First-principles data

wurtzite ZnS in P63mc, +1% axial strain in the [0001] direction / PBE (remark: without LO-TO splitting) / maximum zone-center phonon frequency (no LO-TO splitting): 316 cm^-1; vs expt.: unstrained ZnS (F-43m): highest zone-centre phonon = 277 cm⁻¹ (Raman scattering at room temperature)
NiF2 in P42/mnm, in the VF2 lattice / PBE (remark: without LO-TO splitting) / maximum zone-center phonon frequency (no LO-TO splitting): 415 cm^-1
AlInAsSb in Pmm2 / PET-MAD-S 1.6 (machine-learned potential) (remark: without LO-TO splitting) / maximum zone-center phonon frequency (no LO-TO splitting): 326 cm^-1
Ta2YScO8 in C2 / SevenNet-l3i5+D3(BJ) (machine-learned potential) (remark: without LO-TO splitting) / maximum zone-center phonon frequency (no LO-TO splitting): 801 cm^-1
In3B2N5 in R3m / PBE (remark: without LO-TO splitting) / maximum zone-center phonon frequency (no LO-TO splitting): 1232 cm^-1
zincblende BP in F-43m, +3% biaxial strain parallel to (001) / GFN1-xTB (tight binding) (remark: without LO-TO splitting) / maximum zone-center phonon frequency (no LO-TO splitting): 751 cm^-1; vs expt.: unstrained BP (zinc blende, F-43m): highest zone-centre phonon = 794 cm⁻¹ (300 K, Raman scattering)
Hf2LaNaO6 in I-42m / MACE-MPA-0 (machine-learned potential) (remark: without LO-TO splitting) / maximum zone-center phonon frequency (no LO-TO splitting): 781 cm^-1
GaP in R-3m / GFN1-xTB (tight binding) (remark: without LO-TO splitting) / maximum zone-center phonon frequency (no LO-TO splitting): 393 cm^-1; vs expt.: GaP (zinc blende, F-43m): highest zone-centre phonon = 367.3 cm⁻¹ (300 K, Raman scattering)
K2MgH4 in I4/mmm, +3.6% biaxial strain in the (001) plane / PBEsol (remark: without LO-TO splitting) / maximum zone-center phonon frequency (no LO-TO splitting): 1063 cm^-1
Bi2SSeTe, 2D form, in-plane εxx = εyy = -0.75% / PBEsol (remark: without LO-TO splitting) / maximum zone-center phonon frequency (no LO-TO splitting): 234 cm^-1
AlGa4NAs4 in I-4m2 / SevenNet-l3i5 (machine-learned potential) (remark: without LO-TO splitting) / maximum zone-center phonon frequency (no LO-TO splitting): 377 cm^-1
Cd2STe in P3m1, +4.5% (0001) biaxial strain, out-of-plane dimension fixed / MACE-MPA-0 (machine-learned potential) (remark: without LO-TO splitting) / maximum zone-center phonon frequency (no LO-TO splitting): 212 cm^-1
3C-SiC / AM05 (remark: without LO-TO splitting) / maximum zone-center phonon frequency (no LO-TO splitting): 788 cm^-1; vs expt.: highest zone-centre phonon = 797.5 cm⁻¹ (3C (zinc blende), 292 K, FTIR reflectance)
Cd4S3Se in P3m1 / r²SCAN+D3(BJ)-ATM (remark: without LO-TO splitting) / maximum zone-center phonon frequency (no LO-TO splitting): 297 cm^-1
SrTiO3 in P4mm / PBEsol (remark: without LO-TO splitting) / maximum zone-center phonon frequency (no LO-TO splitting): 546 cm^-1; vs expt.: SrTiO3 (cubic perovskite, Pm-3m): highest zone-centre phonon = 544 cm⁻¹ (single crystal, 300 K, infrared ellipsometry)
VTa2C2Si in I4mm / MACE-MPA-0 (machine-learned potential) (remark: without LO-TO splitting) / maximum zone-center phonon frequency (no LO-TO splitting): 573 cm^-1